First-principles data

We ran PBEsol+D3(BJ) on MgCuP (space group No. 216) and found that its bulk modulus is 98 GPa.

We ran DFT (PBEsol) on CdZn$_{5}$S$_{5}$Se (space group No. 156) and found that its bulk modulus is 72 GPa.

We ran DFT (PBEsol) on Mg$_{2}$VO$_{4}$ (space group No. 12) and found that its bulk modulus is 143 GPa.

We ran DFT (PBEsol) on TiNb$_{3}$Al$_{4}$ (space group No. 6) and found that its bulk modulus is 144 GPa.

We ran GFN1-xTB (tight binding) on Be3CdSeTe3 (space group R3m) and found that its bulk modulus is 70 GPa.

We ran AFQMC on 3C-SiC (space group No. 216) and found that its bulk modulus is 225 GPa. In the lab, it shows a bulk modulus of 225 GPa (β (3C), 298 K, from elastic constants).

When InGa$_{3}$P$_{2}$Bi$_{2}$ (space group No. 6) is calculated with PET-OMat-S (machine-learned potential), the bulk modulus is 44 GPa.

When HfZrTi$_{2}$Ni$_{4}$Ge$_{4}$ (space group No. 6) is calculated with PET-OMat-S (machine-learned potential), the bulk modulus is 137 GPa.

We ran PET-MAD-S 1.6 (machine-learned potential) on Cd$_{2}$GeS$_{4}$ (space group No. 82) and found that its bulk modulus is 37 GPa.

When CsRbLi2Se2 (space group P4mm) is calculated with PET-MAD-S 1.6 (machine-learned potential), the bulk modulus is 21 GPa.

We ran PET-OMat-S+D3(BJ) (machine-learned potential) on GaAl$_{3}$InBAs$_{6}$ (space group No. 8) and found that its bulk modulus is 73 GPa.

When Sr$_{3}$AlO (space group No. 221) is calculated with DFT (PBEsol), the bulk modulus is 43 GPa.

When SrPd$_{2}$SiAs (space group No. 107) is calculated with SevenNet-0 (machine-learned potential), the bulk modulus is 96 GPa.

When CrAlS3 (space group Cmc21) is calculated with rVV10, the bulk modulus is 47 GPa.

We ran PET-MAD-S 1.6 (machine-learned potential) on BeZn$_{3}$SSe$_{3}$ (space group No. 156) and found that its bulk modulus is 67 GPa.

When CuHg$_{2}$AlS$_{4}$ (space group No. 82) is calculated with PET-MAD-S 1.6 (machine-learned potential), the bulk modulus is 67 GPa.

We ran hybrid DFT (HSE06) on MnAg2 (space group P4/nmm) (remark: not the ground state; doubtful) and found that its bulk modulus is 76 GPa.

We ran DFT (r2SCAN) on RuB (space group No. 71) and found that its bulk modulus is 306 GPa. Experimentally, RuB (P-6m2) has a bulk modulus of 261 GPa (powder).

We ran MACE-MPA-0+D3(BJ) (machine-learned potential) on La$_{4}$Se$_{3}$S$_{3}$ (space group No. 26) and found that its bulk modulus is 66 GPa.

We ran DFT (PBEsol) on MgPb3S4 (space group C2/m) and found that its bulk modulus is 59 GPa.

We ran PET-OMat-S (machine-learned potential) on NaLi$_{2}$BiBr$_{6}$ (space group No. 148) and found that its bulk modulus is 13 GPa.

We ran PET-OMAD-S (machine-learned potential) on RuTe$_{2}$ (space group No. 205) (at 3 GPa) and found that its bulk modulus is 131 GPa.

When W$_{3}$V (space group No. 123) is calculated with DFT (LDA), the bulk modulus is 310 GPa.

When InAsO$_{4}$ (space group No. 63) is calculated with DFT (PBEsol), the bulk modulus is 77 GPa.

When TaVW$_{2}$ (space group No. 10) is calculated with SevenNet-0 (machine-learned potential), the bulk modulus is 247 GPa.

When Ti$_{2}$Ta$_{5}$W (space group No. 5) is calculated with DFT (r2SCAN), the bulk modulus is 186 GPa.

When Hg4Zn2SeTe5 (space group Cm) is calculated with DFT (PBEsol), the bulk modulus is 45 GPa.

When ScYN2 (space group P4mm) is calculated with PET-OMat-S (machine-learned potential), the bulk modulus is 166 GPa.

We ran DFT (r2SCAN) on TaRuIrAl (space group No. 47) and found that its bulk modulus is 259 GPa.

When HfTiSn$_{2}$S$_{4}$Se$_{4}$ (space group No. 1) is calculated with rVV10 (remark: doubtful: it relaxed to a cell whose proportions differ from the given one's by over 8%), the bulk modulus is 31 GPa.

We ran PET-OMat-S+D3(BJ) (machine-learned potential) on Hg4SSeTe2 (space group I-42m) and found that its bulk modulus is 44 GPa.

We ran PET-MAD-S 1.6 (machine-learned potential) on Hf$_{2}$PtPd (space group No. 123) (remark: doubtful: it relaxed to a cell whose proportions differ from the given one's by over 8%) and found that its bulk modulus is 148 GPa.